DFT results

We ran r2SCAN meta-GGA on a (100)-oriented surface of LaSi (lanthanum monosilicide) [Cmcm] (6.9 Å thin film) and found that its near-Fermi-level density of states (DOS, window half-width ≈ 0.2 eV) is 0.722 states/eV per atom.
When a (10-10)-oriented surface of magnesium zinc oxide Mg2ZnO3 [P-3m1] (10.4 Å thin film) is calculated with DFT (PBEsol), the E_vac − E_VBM is 3.98 eV.
We ran DFT (PBEsol) on the hafnium molybdenum phosphide HfMoP [P-62m] (remark: doubtful: it includes the strain energy of another functional's geometry) and found that its E_form is -1.05 eV/atom.
When a neutral Si vacancy (next to 1 Ge and 3 Si) in GeSi7 [P-43m] (32-atom cell) is calculated with DFT (PBE) (remark: doubtful: the moment doesn't fit the electron count, so bands are partly filled on this k-mesh), the theoretical energy separation between the highest filled and lowest empty states is 0.000 eV.
We ran rev-vdW-DF2 on a 2D sheet of 2H-tungsten ditelluride (2-layer slab) and found that its E_vac − E_VBM is 4.87 eV.
Experimentally, Si3N4 (amorphous) has an electron affinity of 2.1 eV. We ran HSE06@PBE on the (0001) surface of β-Si3N4 [P63/m] (7.3 Å film) and found that its E_vac − E_CBM is 3.34 eV.
When a (001)-oriented surface of Ru2Rh intermetallic [Cmcm] (10.7 Å thin film) is calculated with optB88-vdW, the near-Fermi-level density of states (DOS, window half-width ≈ 0.2 eV) is 1.315 states/eV per atom.
We ran DFT (PBEsol) on a V_In (q = 0) center (site 3 of 6) in ordered InP0.5As0.5 [P1] (supercell of 24 atoms) and found that its avg. 1NN radial relaxation around the defect (+ outward, − inward) is -0.296 Å and its largest host-atom relaxation distance is 0.402 Å.
When ordered In0.8Ga0.2P [R3m] is calculated with SevenNet-0+D3(BJ) (machine-learned potential), the volume per atom is 24.4 Å3/atom.
When AuCuSn2 intermetallic [P3m1] is calculated with DFT (PBE), the E_form is -0.04 eV/atom.
When a V_Al (q = 0) center (site 1 of 2) in gallium aluminum arsenide Ga2AlAs3 [P1] (24-atom cell, μ_i = μ_i(pure element)) is calculated with DFT (PBE) (remark: doubtful), the energy of formation is 3.46 eV.
When a 2D sheet of tin mercury sulfide SnHgS2 [R3m] (3-layer slab) is calculated with rev-vdW-DF2 (remark: doubtful), the work function is 6.50 eV.
When ZnGeN2 (zinc germanium nitride) [R3m] is calculated with r2SCAN meta-GGA, the E_form is -0.13 eV/atom.
When a (010)-oriented surface of Ga2Te3 (gallium(III) telluride) [Cc] (6.4 Å thin film) is calculated with PBEsol+D3 (remark: doubtful: it includes the strain energy of another functional's geometry), the specific surface energy is 0.44 J/m2.
When a S_Sn (q = 0) center in tin platinum sulfide SnPt2S6 [P-3m1] (supercell of 36 atoms) is calculated with PBE+D3(BJ), the avg. 1NN radial relaxation around the defect (+ outward, − inward) is -0.094 Å and the largest host-atom relaxation distance is 0.095 Å.
We ran DFT (PBE) on a V_Ga (q = 0) center (site 1 of 2) in gallium aluminum arsenide GaAl2As3 [P3m1] (36-atom cell, μ_i = μ_i(pure element)) (remark: doubtful) and found that its energy of formation is 3.28 eV.
When Cd substituting for Al in AgAlO2 [P63/mmc] (1 in 8) is calculated with DFT-LDA, the net spin magnetization integrated over the cell is 0.997 μ_B and the highest spin moment of any atom is 0.121 μ_B.
We ran PW91 on a (110)-oriented surface of TiMg intermetallic [Pm-3m] (11.8 Å thin film) (remark: doubtful: it includes the strain energy of another functional's geometry) and found that its specific surface energy is 1.27 J/m2.
We ran PBE+D3(BJ) on the (11-20) surface of Mg2AsI [R3m] (11.0 Å film) and found that its E_vac − E_VBM is 5.05 eV.
When ordered Al0.5In0.5N [P-4m2] is calculated with DFT (PBEsol), the Debye temperature from elastic constants is 537.0 K.
When the (11-20) surface of Ge2TeSe [R3m] (4.0 Å film) is calculated with DFT (PBEsol), the theoretical lowest direct band-gap energy E_dir is 0.626 eV.
When a Si_Al center in cubic aluminum arsenide (1-in-16 replacement) is calculated with PBE0 (remark: doubtful), the net spin magnetization integrated over the cell is 0.000 μ_B and the highest spin moment of any atom is 0.000 μ_B.
We ran DFT (PBEsol) on a (100)-oriented surface of Pd2Au3Ag intermetallic [C2/m] (4.6 Å thin film) and found that its specific surface energy is 1.23 J/m2.
When a Hg_In center in ordered CuIn0.5Al0.5O2 [R-3m] (1-in-4 replacement) is calculated with DFT (PBEsol), the substitutional energy is 3.99 eV.
We ran optB88-vdW on the platinum nickel silicide PtNiSi2 [Pmc21] and found that its near-Fermi-level density of states (DOS, window half-width ≈ 0.2 eV) is 0.245 states/eV per atom.
When a 2D sheet of rhombohedral bismuth selenide (2-layer slab) is calculated with PBE+D3(BJ), the E_vac − E_VBM is 5.58 eV.
When a (010)-oriented surface of magnesium cadmium telluride MgCd2Te3 [Imm2] (6.9 Å thin film) is calculated with DFT (PBEsol), the theoretical band gap is 1.80 eV.
When the ordered Al0.5Ga0.5P (11-20) surface [P3m1] (3.9 Å thin film) is calculated with DFT (PBE), the specific surface energy is 0.61 J/m2.
Measurements on ScRu (Pm-3m) find a formation enthalpy of -89 kJ/mol (powder, direct synthesis calorimetry). We ran DFT (PBE) on B2 ScRu [Pm-3m] and found that its E_form is -0.51 eV/atom.
We ran r2SCAN meta-GGA on the 4H-germanium (0001) surface (13.2 Å slab, dangling bonds saturated with H) (remark: doubtful: it includes the strain energy of another functional's geometry) and found that its E_surf with the bulk solid and H2 molecules as reference states is 0.280 J/m2.
Experiment gives undoped SiC (4H, P63mc) a band gap of 3.2 eV (300 K). When a Sb_Si center (site 1 of 2) in 4H-silicon carbide (1-in-16 replacement) is calculated with LAK, the theoretical largest energy gap near the Fermi level is 2.877 eV and the theoretical energy separation between the highest filled and lowest empty states is 0.000 eV.
When a V_Se (q = 0) center (site 5 of 5) in Pt3 Se5 Te1 [P3m1] (supercell of 36 atoms) is calculated with rev-vdW-DF2, the near-Fermi-level density of states (DOS, window half-width ≈ 0.4 eV) is 0.315 states/eV per atom.